[HSE06@PBE] Zr3Si3N8 in R3, No. 146, (0001) in-plane biaxial strain of -2.4%: computed energy gap = 3.92 eV
[B3LYP] Pt2Ti2GeSi in P-4m2, No. 115, (001) in-plane biaxial strain of +1.5%: computed energy gap = 1.94 eV
[RPBE] B2 CoGa in Pm-3m, -3.6% uniaxial strain along [110]: computed energy gap = 0.00 eV
[HSEsol] GeSe, free-standing 2D crystal: computed energy gap = 2.98 eV
[rSCAN] ZnCd2MgS4 in P3m1, No. 156: computed energy gap = 2.17 eV
[B3LYP] NbTaO5 in Pmc2_1, No. 26: computed energy gap = 4.34 eV
[DFT (LDA)] CrBr2 in P-1, No. 2: computed energy gap = 0.19 eV
[DFT-HSE06] SiO2 in Fd-3m, -2% biaxial strain in the (110) plane: computed energy gap = 7.08 eV; vs observed: unstrained SiO2 (phase not stated): band gap 9.0 eV (indirect)
[DFT-HSE06] BaCaRe2H18 in P-3m1: computed energy gap = 4.67 eV
[GLLB-SC] ScInO3 in P3m1, No. 156, (11-20) in-plane biaxial strain of +1.2%: computed energy gap = 4.16 eV
[PBE0] CdAs2 in I4_122, No. 98, (001) in-plane biaxial strain of +2%: computed energy gap = 1.68 eV; vs observed: unstrained CdAs2 (I4122): band gap 0.99 eV (300 K, optical absorption)
[PBEsol+D3] ZnBaSbF in P4/nmm, No. 129: computed energy gap = 0.00 eV
[DFT (LDA)] PbSi4C2Ge3 in R3m, No. 160, (0001) in-plane biaxial strain of -2.4%: computed energy gap = 0.00 eV
[HSE06@PBE] kesterite SnZnAg2S4: computed energy gap = 1.51 eV
[HSE06@PBE] MoSeTe in P6_3mc, No. 186, 4 GPa: computed energy gap = 0.82 eV
[DFT-r2SCAN] PbSrF4 in R-3m, No. 166: computed energy gap = 4.98 eV
[DFT-HSE06] VTi3O8 in P6_3mc, No. 186 (remark: doubtful: the k-points may have missed a band edge, or a crossing of bands): computed energy gap = 0.18 eV
[HSEsol] GeGa4Te7 in P-3m1, No. 164: computed energy gap = 0.00 eV
[DFT-PBE] SnSi3Ge4 in R3m, -2.25% biaxial strain in the (0001) plane: computed energy gap = 0.00 eV
[HSE06@PBE] M'-YTaO4 in P2/c: computed energy gap = 5.96 eV; vs observed: optical gap 5.1 eV (at an unstated temperature, from absorption and luminescence, on a powder)
[DFT-HSE06] SnTiSr2O6 in Pmm2, No. 25: computed energy gap = 3.84 eV
[PBE+D3(BJ)] NbGaS4 in P2/m, No. 10, (100) in-plane biaxial strain of -1.5%: computed energy gap = 0.00 eV
[HSE03] SnGeSb4Te8, free-standing 2D crystal, +2% uniaxial strain along the shortest lattice vector: computed energy gap = 0.66 eV
[AM05] VHI in P6_3/mmc, No. 194: computed energy gap = 0.00 eV
[HSE03] GaBP2 in P3m1, No. 156: computed energy gap = 0.87 eV
[optB88-vdW] AlSc2P3 in P-6m2, No. 187, in the Sc2AlAs3 lattice: computed energy gap = 0.00 eV
[HSE06@PBE] Ag3AsS3 in R3c, No. 161, (0001) in-plane biaxial strain of -2.4%: computed energy gap = 1.76 eV; vs observed: unstrained Ag3AsS3 (proustite, R3c): band gap 1.85 eV (powder, diffuse reflectance spectroscopy)
[DFT-HSE06] HfGe2TiO8 in C2/m, +2% biaxial strain in the (010) plane, other dimensions held: computed energy gap = 3.00 eV
[DFT-PBE] Mn3Si in I4/mmm, No. 139, in the Mn3Ga lattice: computed energy gap = 0.00 eV; vs observed: unstrained Mn3Si (Fm-3m): band gap 0 eV (metallic, no gap)
[TPSS] ZnB4Pb in Pmmm, No. 47: computed energy gap = 0.00 eV
[HSE06@PBE] AlGaIn2N4 in P3m1, No. 156, P3m1 ordering, 30% unlike pairs: computed energy gap = 1.57 eV
[PBE+rVV10L] VCl2 in C2/m, No. 12: computed energy gap = 1.32 eV